DFT results

Calculations on an O atom (bonded to 1 In and 2 Zn; to 1 In and 3 Zn without the defect; 2.76 Å from the defect) at an O vacancy (charge +2; the missing O was bonded to 1 In, 1 Ga and 1 Zn; nearest metals Zn at 2.0 Å, In at 2.3 Å, Ga at 2.5 Å, Zn at 3.1 Å and In at 3.3 Å) in amorphous InGaZnO4 generated with a cooling rate of 270 K/ps with HSE06 on r2SCAN geometries (remark: such values missed their lab check; a learned potential made the glass; the sign means little, as η is near 1) yield a ¹⁷O quadrupolar coupling constant C_Q of -5.62 MHz.

With PBEsol + defect scattering theory, we obtain for Cl on Rh's site in Rh2Si [Pnma] (the 4c Rh site whose nearest neighbor is Si at 2.39 Å) (remark: not checked against measurements; another form has nearly the same energy) an orientationally averaged specific residual resistivity (dilute limit) of 61.9 μΩ cm per at.%.

Calculations on Mn_Zn at the ISF on the (111) plane in ZnTe [F-43m] (defect charge of 0) with HSE06 on r2SCAN geometries (remark: not checked against measurements) yield an E_seg at the site nearest the fault plane, negative for binding of -0.020 eV.

With r2SCAN+rVV10//rev-vdW-DF2, we obtain for an adlayer of CH on Mo/N-terminated β-Mo2N(001) (1.08 nm² cell) (remark: not checked against measurements; the surface itself rearranges) an integral formation energy per adsorbate at 6.5 nm⁻², CH4(g)/H2(g) references of 0.92 eV, an integral formation energy per adsorbate at 7.4 nm⁻², CH4(g)/H2(g) references of 1.11 eV, an integral formation energy per adsorbate at 11.1 nm⁻², CH4(g)/H2(g) references of 1.58 eV and an integral formation energy per adsorbate at 13.0 nm⁻², CH4(g)/H2(g) references of 1.78 eV.

Calculations on gaseous Co(MeCp)⁻ (anion of: (methylcyclopentadienyl)cobalt) with ωB97M-V//ωB97X-D3(BJ) yield a spin degeneracy of the electronic ground state of 4.

With optB88-vdW//r2SCAN+rVV10, we obtain for the reaction PCl3 → PCl2(HO)* + Cl* (in which its P-Cl bond parts, with what it took from the surface in brackets) on amorphous Al2O3 with 7.2 OH per nm² (1.11 nm² cell) (remark: not checked against measurements; a product has no bond to the surface, and might desorb; one patch of a glass that a learned potential made; the slab has a lower form) a ΔE_rxn (separated reactants → adsorbed products, surface annealed) of -1.40 eV.

Calculations on the reaction [C4H7O]* + MoCl5 → Cl* + [C4H7O]MoCl4* at a full inhibitor layer of butanal (bound by butanal → C4H7O* + ½ H2; 3.8 per nm²) on clean Ru(0001) (supercell area of 1.57 nm²) with r2SCAN+rVV10 (remark: not checked against measurements) yield a reaction energy with the products still adsorbed, referenced to the separated reactants of -3.46 eV.

With r²SCAN, we obtain for a Zn atom (bonded to 5 O; 2.65 Å from the defect) at an O vacancy holding two H (charge +2; as one H on metal and a hydroxyl; the missing O was bonded to 2 In and 1 Ga; nearest metals In at 2.1 Å, In at 2.4 Å, Ga at 2.4 Å, Ga at 3.2 Å and Zn at 3.5 Å) in a-In–Ga–Zn–O with cation ratio In:Ga:Zn = 3:1:2 (remark: such values missed their lab check; a learned potential made the glass) a ⁶⁷Zn quadrupolar coupling constant C_Q of 25.0 MHz and a η (EFG) of 0.46.

Calculations on the gas-phase dissociative ionization e⁻ + HNC → NH⁺ + C + 2 e⁻ (parent molecule: hydrogen isocyanide) with ωB97M-V//ωB97X-D3(BJ) (remark: a ground state's spin is unsure) yield a thermochemical threshold at 0 K of 22.57 eV.

With rev-vdW-DF2, we obtain for CHCCHC/Cu(111) (remark: this method missed its lab check) an energy of formation from CH4(g) and H2(g) of 7.48 eV.

With HISS, we obtain for the B(Si)–V(Si) complex in 4H-SiC (hh configuration (hexagonal Si site + hexagonal Si site), total magnetic moment 2 μB for q = -1 and 3 μB for q = -2, metastable configuration for q = -1) (remark: may be a broken-symmetry spin state; the spin is unsure; the pair isn't bound at some charges) a configuration-coordinate difference ΔQ between the q = -1 and q = -2 equilibrium geometries of 0.76 amu^½ Å and a ΔR_max between charge states -1 and -2 of 0.10 angstrom.

Calculations on polar orthorhombic (Pca21) HfO2 with La on 12.5% of the cation sites and Nb on 12.5% of the cation sites (stress-free, one quasi-random Hf24La4Nb4O64 cell, single domain, axis 1 the long one and 3 along the polarization as counted from fluorite) with r2SCAN+rVV10 yield a clamped-ion piezoelectric constant e33 of 0.62 C/m2, an e33^int of -3.67 C/m2 and a clamped-ion elastic constant C33 of 425 GPa.

With r²SCAN, we obtain for Ru at the Mo(110)/α-Al2O3(0001) coincidence interface with Al-terminated α-Al2O3 (on the highest-compression Mo site, 1 solute per 0.77 nm², 11:4 surface-cell ratio, 7.1° in-plane rotation, Al2O3 under 2.4% and -3.9% strain) (remark: not checked against measurements; an idealized interface, with no sites tried inside the Al2O3; the cell's two interfaces act on each other across the thin layer) an E_seg relative to a substitutional site in bulk Mo (negative if bound) of -0.43 eV.

Calculations on orthorhombic Y3Ge5 (geometry optimized at the r²SCAN level, axis convention a < c < b) with r2SCAN + Boltzmann transport with a constant mean free path (remark: not checked against measurements) yield a transverse Lorentz-force magnetoresistance Δρ/ρ (mean over three axes, B × MFP = 100 T nm) of 3.6 %, a transverse Lorentz-force magnetoresistance Δρ/ρ (mean over three axes, B × MFP = 1000 T nm) of 75 %, an orbital contribution to the longitudinal magnetoresistance at Bλ = 100 T nm, averaged over x, y and z of 1.2 % and an orbital contribution to the longitudinal magnetoresistance at Bλ = 1000 T nm, averaged over x, y and z of 16 %.

With r2SCAN+rVV10, we obtain for a free-standing (011)-oriented film of polar orthorhombic HfO2 (Pmn21, 5 cation layers thick) (indexed on a 3.4 × 5.1 × 3.8 Å cell, 1×2 cell, with 1 × (O²⁻ added on the positive face and O²⁻ taken off on the negative face) per 87 Å² cell) (remark: not checked against measurements; it may have no barrier to the lower form; only metastable) a film-center polar displacement along the bulk polar direction divided by the bulk polar displacement of 85 %, an in-plane cation–anion polar displacement magnitude δ_∥ at the film center of 0.165 angstrom and a cation off-centring towards the positive face, measured relative to the anions at the film centre of 0.210 angstrom.

With ωB97M-V/SMD//B3LYP-D4, we obtain for the third transition state in the aqueous cleavage of the Sn-O bond of Sn(OH)3-OSi(OH)3 (a cluster model of a silicate of Sn) by H3PO4 (3 further explicit waters, etchant at 1 mol/L, a path on which the metal first binds the new group; at this point: Sn-O breaks) (remark: the vibrations don't confirm a saddle) a WBI(Sn–O_leaving) of 0.04, a q_IAO(central Sn) of 1.99 e and an IAO charge q(O) of the leaving atom of -0.90 e.

Calculations on SiCl3N(CH3)2 on Si-terminated CoSi2(111) with rev-vdW-DF2 yield a ΔE_ZPE,ads of 0.02 eV, a net QTAIM charge on the adsorbate of -0.01 e, a ΔWF on adsorption, 1.12 nm² per adsorbate of -0.28 eV and an ω_max of the adsorbate (harmonic) of 3028 cm-1.

With DD-PBE0 on HSE06 geometries, we obtain for Fe(Ga) in beta-Ga2O3 (charge +1, spin 2, on the Ga site with 6 O at a mean 2.00 Å, about C1 symmetry, nucleus: Fe with 6 O at 1.84 to 2.16 Å, part of the defect and with the most spin) (remark: transition-metal guests' couplings missed their lab check; the ground state is unsure; the orbital term is left out, and may be large) an isotropic component of the ⁵⁷Fe A tensor of -17.0 MHz and an iron-57 axial hyperfine constant (A∥ − A_iso)/2 of 3.44 MHz.

Calculations on an O atom (of a hydroxyl; neighbours In at 2.15 Å (which has 5 O), In at 2.22 Å (5 O), In at 2.44 Å (6 O); H at 0.967 Å; 0.97 Å from the defect) at interstitial H (charge -1; as a hydroxyl; nearest metals In at 2.5 Å, In at 2.5 Å, In at 2.6 Å, In at 2.8 Å and In at 2.8 Å) in amorphous In2O3 with LAK ΔSCF on r2SCAN geometries (remark: a learned potential made the glass; it may ionize in a larger cell; metals trap two of the electrons, and in HSE06 such forms are almost never as stable as charge +1; includes a lasting rearrangement of the glass; without the cell's charged background, about 0.2 eV higher per unit of positive charge) yield an O 1s core-level shift (CLS) from the mean O binding energy in the pristine film of 1.43 eV.

With PBEsol on HSE06 geometries, we obtain for interstitial F next to interstitial O in diamond cubic Si [Fd-3m] (charge 0, spin 1/2, about Cs symmetry, nucleus: Si with 4 Si at 2.34 to 2.36 Å, 5.39 Å from the atom with the most spin, mean of 2 alike) (remark: this charge is never the stable one; the isotropic part lacks core polarization) an isotropic HFCC of ²⁹Si of -49.1 MHz and an axial component b of the ²⁹Si hyperfine tensor (A∥ = a + 2b) of -2.55 MHz.

With ωB97M-V//r2SCAN+rVV10, we obtain for the reaction Al* + 3 F* + Sn(acac)2(g) → AlF2(acac)(g) + SnF(acac)(g) at the added Al atom (originally bonded to 5 F) on α-AlF3(01-12) with one added AlF3 unit (1.92 nm² cell) (remark: r2SCAN+rVV10 missed its lab check on which materials etch) an energy of the overall reaction per atom removed of 1.96 eV.

With PBEsol, we obtain for NiSi [Pnma] (MnP type structure) a V/N of 11.8 A^3/atom. Experimentally, NiSi (Pnma) has a volume of 12.10 Å³/atom (diffraction).

With r2SCAN on HSE06 geometries, we obtain for a vacancy of Ga next to a vacancy of P in zinc-blende GaP [F-43m] (charge -3, spin 1/2, about Cs symmetry, nucleus: Ga with 4 P at 2.35 to 2.37 Å, 3.95 Å from the atom with the most spin, mean of 2 alike) (remark: the isotropic part lacks core polarization; in a test radical the isotropic part was over 25% off the all-electron value) a Fermi contact term for ⁶⁹Ga of 148 MHz and an anisotropic part (A∥ − a_iso)/2 of the ⁶⁹Ga hyperfine interaction of 5.77 MHz.

With rev-vdW-DF2//r2SCAN+rVV10, we obtain for the reaction [C2H3O2]* + Ru(dmpd)2 → dmpd* + [C2H3O2]Ru(dmpd) (Ru(dmpd)2 = bis(2,4-dimethylpentadienyl)ruthenium) at a full inhibitor layer of acetic acid (bound by AcOH + OH* → C2H3O2* + H2O; 3.4 per nm²) on OH-terminated amorphous SiO2 (4.1 OH nm⁻²) (supercell area of 1.45 nm²) (remark: not checked against measurements; one patch of a glass that a learned potential made; the slab has a lower form) a reaction energy to the fully separated products, referenced to the separated reactants of 1.70 eV.

With r2SCAN+rVV10, we obtain for Pca2_1 HfO2:(Al,Ce) with 12.5% Al and 6.25% Ce on the cation sublattice and 3.12% charge-compensating V_O on the O sublattice (zero stress, single Hf26Al4Ce2O62 SQS, lowest-energy unconstrained switching path found, 32 f.u. reversed) a V‡ per cation site of 33.30 Å^3 and a computed band gap (at the transition state) of 2.04 eV.

Calculations on P at the Σ3 (111)[1-10] STGB in bcc Mo (at interstitial sites, 1.45 atoms nm⁻² of solute) with r2SCAN + Landauer transport (remark: this method missed its lab check on pure metals' clean boundaries; may not be converged) yield an impurity-induced excess boundary resistance (resistance × area) of 0.041 fΩ m², an area-normalized resistance of 0.828 fΩ m², an average probability of electron reflection of 50.1 % and a conductance per area from the Landauer formula of 0.6047 ×10¹⁵ S/m².

Calculations on AlHMe2 adsorbed on hydroxylated monoclinic ZrO2(-111), with 4.5 bridging OH per nm² (0.75 intact molecules per nm²) with r2SCAN+rVV10 (remark: a bond of the surface opens) yield a shortest bond from adsorbate C to surface Zr of 2.74 angstrom, a shortest bond from adsorbate H to surface Zr of 1.98 angstrom, a shortest bond from adsorbate Al to surface O of 1.87 angstrom, a largest change in Al-H bond length on adsorption of 0.200 angstrom and a largest change in Al-C bond length on adsorption of 0.097 angstrom.

With r2SCAN-D4//ωB97X-D3(BJ), we obtain for the gas-phase dissociative electron attachment e⁻ + Rh(Me-amd)(C2H4)2 → Rh(C2H4)2⁻ + Me-amd (Me-amd: N,N'-dimethylacetamidinato) (remark: not checked against measurements) a thermochemical threshold at 0 K of 2.13 eV.

Calculations on SiCl3N(CH3)2 on the Ru/Si-terminated CsCl-type RuSi(110) surface with detailed balance with unit sticking on rev-vdW-DF2 (remark: this method missed its lab check on binding energies) yield a log10 of the thermal desorption rate constant k_des in s⁻¹ at 200 °C of 10.2, a log10 of the thermal desorption rate constant k_des in s⁻¹ at 300 °C of 11.4 and a log10 of the thermal desorption rate constant k_des in s⁻¹ at 400 °C of 12.2.

With rev-vdW-DF2//r2SCAN+rVV10, we obtain for the etch step *AlBr2 + *Br → AlBr3(g) (the Al is an adatom, and takes Br from the terrace) on Al(111) with 3.6 Br per nm² on its terrace (1.10 nm² cell) (remark: not checked against measurements) a reaction energy to the separated products of 1.16 eV, a surface reaction energy before product desorption of -0.32 eV and a desorption energy of the volatile product of 1.48 eV.

Calculations on tetragonal (P42/nmc) Hf0.5Zr0.5O2 with Y on 6.25% of the cation sites, Ge on 3.12% of the cation sites and compensating vacancies on 1.56% of the O sites (stress-free, one quasi-random Zr15Hf14Y2GeO63 cell) with r2SCAN+rVV10 (remark: not checked against measurements) yield a Hill bulk modulus, B_H of 201 GPa and a shear modulus (Voigt–Reuss–Hill average) of 65 GPa.

Calculations on an Mg atom inserted into amorphous LaAlO3 (Fermi energy at midgap) with PBEsol on r2SCAN geometries (remark: not checked against measurements; a learned potential made the glass) yield a q of the most stable charge state of 2 e.